{"compound": "Mg₄Sn₃ intermetallic", "space_group": "Immm, #71", "system": "at 1.5 GPa", "method": "r²SCAN", "volume [Å3/atom]": 22.6}
{"compound": "caesium manganese bromide (CsMnBr₃)", "space_group": "Pm3̄m, #221", "experiment": "CsMnBr3 (P63/mmc): volume 32.76 Å³/atom (diffraction)", "method": "r²SCAN", "volume [Å3/atom]": 31.3}
{"compound": "YCo₂NiGa₄ intermetallic", "space_group": "R3̄m, #166", "system": "uniaxial [0001] strain of -1%", "method": "r²SCAN+rVV10", "volume [Å3/atom]": 14.6}
{"compound": "BaCu₂O₂ (barium copper oxide)", "space_group": "I4₁/amd, #141", "system": "biaxial ε∥ = +1.5%, (110) plane", "experiment": "unstrained BaCu2O2 (I41/amd): volume 16.48 Å³/atom (diffraction)", "method": "HSE", "volume [Å3/atom]": 16.8}
{"compound": "ZrTiCu intermetallic", "space_group": "P4/nmm, #129", "method": "GGA-PBEsol", "volume [Å3/atom]": 16.7}
{"compound": "C₁₃H₁₀N₄S₅", "space_group": "C2, #5", "system": "at 1 GPa", "method": "PET-OMat-S+D3(BJ) (machine-learned potential)", "volume [Å3/atom]": 11.3}
{"compound": "GaTaO4", "space_group": "P1", "method": "SevenNet-l3i5 (machine-learned potential)", "volume [Å3/atom]": 11.1}
{"compound": "KBiN₂ (potassium bismuth nitride)", "space_group": "Fd3̄m, #227", "method": "WC", "volume [Å3/atom]": 27.5}
{"compound": "FeCoPd4Ni10", "space_group": "C2/m", "system": "-0.5% uniaxial strain along [010]", "method": "EAM (force field)", "volume [Å3/atom]": 12.3}
{"compound": "PdSe2", "space_group": "Pnnm", "experiment": "PdSe2 (Pbca): volume 21.20 Å³/atom (diffraction)", "method": "HSE06+D3(BJ)", "volume [Å3/atom]": 19.7}
{"compound": "CeLaCd₃Pb₃ intermetallic", "space_group": "P4̄m2, #115", "system": "biaxial ε∥ = +2.4%, (100) plane", "method": "r²SCAN", "volume [Å3/atom]": 27.8}
{"compound": "LiAgCrO₄ (lithium silver chromium oxide)", "space_group": "I4̄, #82", "method": "r²SCAN", "volume [Å3/atom]": 14.5}
{"compound": "PtNbS₂Te₂", "space_group": "P2/m, #10", "method": "vdW-DF-cx", "volume [Å3/atom]": 21.5}
{"compound": "C₁₆H₁₀HgN₄O₂", "space_group": "P1̄, #2", "experiment": "volume 10.44 Å³/atom (85 K, diffraction)", "method": "PET-OMat-S+D3(BJ) (machine-learned potential)", "volume [Å3/atom]": 10.2}
{"compound": "Ba3Ta2CrO9", "space_group": "P-3m1", "system": "+1% uniaxial strain along [0001]", "method": "GGA-PBEsol", "volume [Å3/atom]": 13.0}
{"compound": "ordered Ge₆.₅Si₀.₅C", "space_group": "Cm, #8", "system": "uniaxial [001] strain of -3%", "method": "r²SCAN+D3(BJ)-ATM", "volume [Å3/atom]": 19.0}